WRu3 in P-6m2 / DFT (r2SCAN) / electron phonon coupling lambda 0.82 / three lowest branches share of lambda 38 % / superconducting temperature 8.0 K / superconducting temperature anisotropic 8.2 K / superconducting temperature by McMillan's formula 8.3 K / superconducting temperature by Allen and Dynes formula 8.6 K
LiCaPb in P-6m2 / PBEsol + spin-orbit coupling / electron phonon coupling lambda 0.28 / three lowest branches share of lambda 26 % / superconducting temperature 0.00 K / superconducting temperature anisotropic 0.00 K / Sommerfeld coefficient with phonon enhancement 2.9 mJ/(K² mol of formula units) / states of both spins at Fermi level 0.32 per eV per atom
Sc3Ru2Pd in P4/mmm / DFT (r2SCAN) / electron phonon coupling lambda 0.16 / three lowest branches share of lambda 23 % / superconducting temperature 0.00 K / superconducting temperature anisotropic 0.00 K / Sommerfeld coefficient with phonon enhancement 6.1 mJ/(K² mol of formula units) / states of both spins at Fermi level 0.37 per eV per atom
Sr4Rh in Cmce / DFT (r2SCAN) / electron phonon coupling lambda 0.12 / three lowest branches share of lambda 19 % / superconducting temperature 0.00 K / superconducting temperature anisotropic 0.00 K / Sommerfeld coefficient with phonon enhancement 9.0 mJ/(K² mol of formula units) / states of both spins at Fermi level 0.68 per eV per atom
LaHf2Ir2 in I4/mmm / DFT (r2SCAN) / electron phonon coupling lambda 0.48 / three lowest branches share of lambda 48 % / superconducting temperature 0.55 K / superconducting temperature anisotropic 0.64 K / superconducting temperature by McMillan's formula 0.66 K / superconducting temperature by Allen and Dynes formula 0.68 K
Ti6CN2 in P42/mnm / DFT (r2SCAN) / electron phonon coupling lambda 0.32 / three lowest branches share of lambda 7 % / superconducting temperature 0.00 K / superconducting temperature anisotropic 0.12 K / Sommerfeld coefficient with phonon enhancement 14 mJ/(K² mol of formula units) / states of both spins at Fermi level 0.49 per eV per atom
Hf2Zn in I4/mmm / DFT (r2SCAN) / electron phonon coupling lambda 0.47 / three lowest branches share of lambda 54 % / superconducting temperature 0.61 K / superconducting temperature anisotropic 0.67 K / superconducting temperature by McMillan's formula 0.71 K / superconducting temperature by Allen and Dynes formula 0.72 K
bcc Fe / DFT (PBEsol) / electron phonon coupling lambda (carriers by spin, minority) 0.23 / transport electron phonon coupling (carriers by spin, minority) 0.24
η-MgZn2 in P63/mmc / DFT (r2SCAN) / electron phonon coupling lambda 0.31 / three lowest branches share of lambda 18 % / superconducting temperature 0.00 K / superconducting temperature anisotropic 0.00 K / Sommerfeld coefficient with phonon enhancement 2.1 mJ/(K² mol of formula units) / states of both spins at Fermi level 0.23 per eV per atom
Ir3Ge7-type Mo3Sb7 / PBEsol + spin-orbit coupling / electron phonon coupling lambda 0.89 / three lowest branches share of lambda 10 % / superconducting temperature 7.5 K / superconducting temperature anisotropic 8.0 K / superconducting temperature by McMillan's formula 7.8 K / superconducting temperature by Allen and Dynes formula 8.1 K; vs observed: electron–phonon coupling constant 0.57 (polycrystal, by McMillan's formula, McMillan equation), superconducting temperature 2.3 K
CaNi2Ge2 in I4/mmm / DFT (r2SCAN) / electron phonon coupling lambda 0.43 / three lowest branches share of lambda 50 % / superconducting temperature 0.38 K / superconducting temperature anisotropic 0.45 K / superconducting temperature by McMillan's formula 0.44 K / superconducting temperature by Allen and Dynes formula 0.45 K
Ta2Te in P4/nmm / DFT (r2SCAN) / electron phonon coupling lambda 1.31 / three lowest branches share of lambda 47 % / superconducting temperature 11 K / superconducting temperature anisotropic 12 K / superconducting temperature by McMillan's formula 11 K / superconducting temperature by Allen and Dynes formula 12 K
Hf4CN3 in Pm-3m / PBEsol + spin-orbit coupling / electron phonon coupling lambda 0.55 / three lowest branches share of lambda 20 % / superconducting temperature 3.1 K / superconducting temperature anisotropic 3.3 K / superconducting temperature by McMillan's formula 3.8 K / superconducting temperature by Allen and Dynes formula 3.9 K
CaLa4Te5 in I4/mmm / DFT (r2SCAN) / electron phonon coupling lambda 0.43 / three lowest branches share of lambda 21 % / superconducting temperature 0.28 K / superconducting temperature anisotropic 0.34 K / superconducting temperature by McMillan's formula 0.32 K / superconducting temperature by Allen and Dynes formula 0.33 K
Ti3S4 in P63/m / DFT (r2SCAN) / electron phonon coupling lambda 0.22 / three lowest branches share of lambda 10 % / superconducting temperature 0.00 K / superconducting temperature anisotropic 0.00 K / Sommerfeld coefficient with phonon enhancement 5.4 mJ/(K² mol of formula units) / states of both spins at Fermi level 0.27 per eV per atom
Heusler ScPd2In in Fm-3m / DFT (r2SCAN) / electron phonon coupling lambda 0.45 / three lowest branches share of lambda 54 % / superconducting temperature 0.38 K / superconducting temperature anisotropic 0.49 K / superconducting temperature by McMillan's formula 0.45 K / superconducting temperature by Allen and Dynes formula 0.46 K
CoNi2 in Immm / DFT (PBEsol) / electron phonon coupling lambda (carriers by spin, minority) 0.29 / transport electron phonon coupling (carriers by spin, minority) 0.34
LaSn2 in Cmmm / DFT (r2SCAN) / electron phonon coupling lambda 0.53 / three lowest branches share of lambda 34 % / superconducting temperature 0.84 K / superconducting temperature anisotropic 0.89 K / superconducting temperature by McMillan's formula 0.97 K / superconducting temperature by Allen and Dynes formula 1.0 K
ScPt5Si in P4/mmm / DFT (r2SCAN) / electron phonon coupling lambda 0.17 / three lowest branches share of lambda 30 % / superconducting temperature 0.00 K / superconducting temperature anisotropic 0.00 K / Sommerfeld coefficient with phonon enhancement 6.1 mJ/(K² mol of formula units) / states of both spins at Fermi level 0.31 per eV per atom
Hf2PdSb3 in P-4m2 / DFT (r2SCAN) / electron phonon coupling lambda 0.59 / three lowest branches share of lambda 28 % / superconducting temperature 1.7 K / superconducting temperature anisotropic 1.8 K / superconducting temperature by McMillan's formula 1.8 K / superconducting temperature by Allen and Dynes formula 1.9 K
Pt5TlSi in P4/mmm / DFT (r2SCAN) / electron phonon coupling lambda 0.34 / three lowest branches share of lambda 33 % / superconducting temperature 0.00 K / superconducting temperature anisotropic 0.00 K / Sommerfeld coefficient with phonon enhancement 10 mJ/(K² mol of formula units) / states of both spins at Fermi level 0.45 per eV per atom
ScNi6P4 in P-6m2 / DFT (r2SCAN) / electron phonon coupling lambda 0.32 / three lowest branches share of lambda 24 % / superconducting temperature 0.00 K / superconducting temperature anisotropic 0.00 K / Sommerfeld coefficient with phonon enhancement 12 mJ/(K² mol of formula units) / states of both spins at Fermi level 0.36 per eV per atom
dyscrasite (Ag3Sb) in Pmm2 / PBEsol + spin-orbit coupling / electron phonon coupling lambda 0.62 / three lowest branches share of lambda 59 % / superconducting temperature 1.1 K / superconducting temperature anisotropic 1.2 K / superconducting temperature by McMillan's formula 1.3 K / superconducting temperature by Allen and Dynes formula 1.3 K
half-Heusler MgPdSb in F-43m / PBEsol + spin-orbit coupling / electron phonon coupling lambda 0.34 / three lowest branches share of lambda 52 % / superconducting temperature 0.00 K / superconducting temperature anisotropic 0.00 K / Sommerfeld coefficient with phonon enhancement 3.9 mJ/(K² mol of formula units) / states of both spins at Fermi level 0.41 per eV per atom
Ru2VGa in Fm-3m / DFT (r2SCAN) / electron phonon coupling lambda 0.10 / three lowest branches share of lambda 27 % / superconducting temperature 0.00 K / superconducting temperature anisotropic 0.00 K / Sommerfeld coefficient with phonon enhancement 1.4 mJ/(K² mol of formula units) / states of both spins at Fermi level 0.13 per eV per atom
Pr3Zn11 in Immm / DFT (r2SCAN) / electron phonon coupling lambda 0.58 / three lowest branches share of lambda 30 % / superconducting temperature without 4f moments 1.3 K / superconducting temperature anisotropic without 4f moments 1.4 K / superconducting temperature by McMillan's formula without 4f moments 1.5 K / superconducting temperature by Allen and Dynes formula without 4f moments 1.6 K
BaPtSn in P213 / DFT (r2SCAN) / electron phonon coupling lambda 0.18 / three lowest branches share of lambda 16 % / superconducting temperature 0.00 K / superconducting temperature anisotropic 0.00 K / Sommerfeld coefficient with phonon enhancement 1.7 mJ/(K² mol of formula units) / states of both spins at Fermi level 0.20 per eV per atom
CsCl-type TaW / DFT (r2SCAN) / electron phonon coupling lambda 0.46 / three lowest branches share of lambda 65 % / superconducting temperature 0.60 K / superconducting temperature anisotropic 0.76 K / superconducting temperature by McMillan's formula 0.73 K / superconducting temperature by Allen and Dynes formula 0.74 K
HfRhIrZn in F-43m / DFT (r2SCAN) / electron phonon coupling lambda 0.06 / three lowest branches share of lambda 54 % / superconducting temperature 0.00 K / superconducting temperature anisotropic 0.00 K / Sommerfeld coefficient with phonon enhancement 0.97 mJ/(K² mol of formula units) / states of both spins at Fermi level 0.10 per eV per atom
Sc3MgCu2 in P4/mmm / DFT (r2SCAN) / electron phonon coupling lambda 0.53 / three lowest branches share of lambda 62 % / superconducting temperature 0.79 K / superconducting temperature anisotropic 1.1 K / superconducting temperature by McMillan's formula 0.97 K / superconducting temperature by Allen and Dynes formula 1.0 K
Ti4AlCN2 in P63/mmc / DFT (r2SCAN) / electron phonon coupling lambda 0.45 / three lowest branches share of lambda 5 % / superconducting temperature 1.6 K / superconducting temperature anisotropic 1.7 K / superconducting temperature by McMillan's formula 1.9 K / superconducting temperature by Allen and Dynes formula 1.9 K
MnFe3Co4 in Im-3m / DFT (PBEsol) / electron phonon coupling lambda (carriers by spin, minority) 0.23 / transport electron phonon coupling (carriers by spin, minority) 0.26